DFT results

hexagonal AlGaTe2 (P-6m2) | DD-r2SCANH with spin-orbit coupling | calculated band gap 1.62 eV
SnO(SO4) (C2/c) | HSE06 | calculated band gap 4.93 eV
triclinic Ba4N4Zr (P-1) | r2SCAN | calculated band gap 1.30 eV
trigonal BaO2Zn (P3121) | DD-r2SCANH with spin-orbit coupling | calculated band gap 4.99 eV
GeMgO3 ilmenite | an optimally tuned hybrid with spin-orbit coupling | calculated band gap 7.11 eV [measured: GeMgO3 (Pbca): optical gap 5.68 eV (polycrystal, 295 K, diffuse reflectance)]
chalcopyrite MgP2Sn | G0W0 with spin-orbit coupling | calculated band gap 2.28 eV
orthorhombic AsCuGeSe (Pmn21) | HSE06 | calculated band gap 0.35 eV
CuPt-ordered AlAs2Ga (R3m) | r2SCAN | calculated band gap 1.34 eV
monoclinic AlGa2InO6 (C2/c) | an optimally tuned hybrid with spin-orbit coupling | calculated band gap 4.88 eV
KBa4Sb3O (I4/mcm) | HSE06 | calculated band gap 1.63 eV
rhombohedral Nb3Sn2Ta3 (R32) | r2SCAN | calculated band gap 0.00 eV
AgCdGaS3 (Cm) | HSE06 | calculated band gap 1.51 eV
CuInSiTe4 (I-4) | HSE06 | calculated band gap 1.54 eV
orthorhombic PbS (Pnma) | HSE06 with spin-orbit coupling | calculated band gap 1.32 eV [measured: PbS (rock salt): band gap 0.4 eV (end member of PbS-SrS alloy series)]
tetragonal BeTe4Zn3 (I-42m) | DD-RSH-CAM with spin-orbit coupling | calculated band gap 2.85 eV
orthorhombic Cu2Se2SnTe (Cmc21) | HSE06+D3 | calculated band gap 0.72 eV